Computed values

ordered ZnS0.5Se0.5 in P3m1 by LDA+U → volume 20 Å³ per atom
ZnPbSn2P3Sb in P1, biaxially strained by +0.5% in the (100) plane by GAM → volume 29 Å³ per atom
SrPb5Te6 in C2/m, (010) biaxial strain, ε∥ = +4.5%, ε⊥ = 0 by DFT-r2SCAN → mean distance to the nearest neighbour 3.297 Å, shortest distance from Sr to its first shell of neighbours 3.406 Å, longest distance from Sr to its first shell of neighbours 3.467 Å
Ag2MnSnSe4 in I-42m by DFT-r2SCAN → formation energy -0.5 eV per atom
ScGeSbS4 in R3m by rVV10 (remark: without LO-TO splitting) → highest zone-center phonon frequency 317 cm⁻¹
KYSSe in R3m by MACE-MPA-0 (machine-learned potential) → shear modulus (Hill average) 23.86 GPa, Young's modulus (Hill average) 58.76 GPa, elastic constant C11 78.22 GPa, elastic constant C12 19.99 GPa, elastic constant C13 18.40 GPa, elastic constant C33 60.76 GPa
ordered PbGe0.5Sn0.5 in P3m1, biaxially strained by -1.6% in the (0001) plane by DFT-r2SCAN → lowest optical phonon at the zone centre (negative if imaginary) 19.78 cm⁻¹
TiRh2Al3 in P4/mmm by OFR2 → formation energy -0.8 eV per atom
Ca3Cu2O5 in Immm by DFT-r2SCAN → density of states within about 0.4 eV of the Fermi level 0.188 states/eV per atom
Ba2Sb2O7 in Imma by DFT-PBEsol → computed smallest direct gap 1.584 eV
zinc metavanadate (ZnV2O6) in C2, shear strain of +3.6% between the [010] and [001] directions by DFT-HSE06 → computed smallest direct gap 4.164 eV [measured: unstrained ZnV2O6 (C2/m): smallest direct gap 2.6 eV (powder, diffuse reflectance)]
InGaAl4P2Sb4 in Cm by PET-OMat-S (machine-learned potential) → lowest optical phonon at the zone centre (negative if imaginary) 49.90 cm⁻¹
Y2LuAlS6 in R3 by DFT-PBEsol → hole mass (harmonic mean over directions) 0.512 m_e, shear modulus (Hill average) 29.08 GPa, Young's modulus (Hill average) 77.61 GPa, elastic constant C11 125.1 GPa, elastic constant C12 73.35 GPa
NbSnSSe3 in P3m1 by r2SCAN+D3(BJ) → lowest optical phonon at the zone centre (negative if imaginary) 25.71 cm⁻¹
PtAlPb in F-43m by DFT-HSE06 → density of states within about 0.2 eV of the Fermi level 0.272 states/eV per atom, mean Fermi velocity 11.78 10⁵ m/s, shear modulus (Hill average) 24.57 GPa, Young's modulus (Hill average) 68.47 GPa, elastic constant C11 147.7 GPa, elastic constant C12 86.70 GPa
Rb2LiIrBr6 in P-3m1, biaxially strained by -2.4% in the (11-20) plane by DFT-PBEsol → computed smallest direct gap 1.537 eV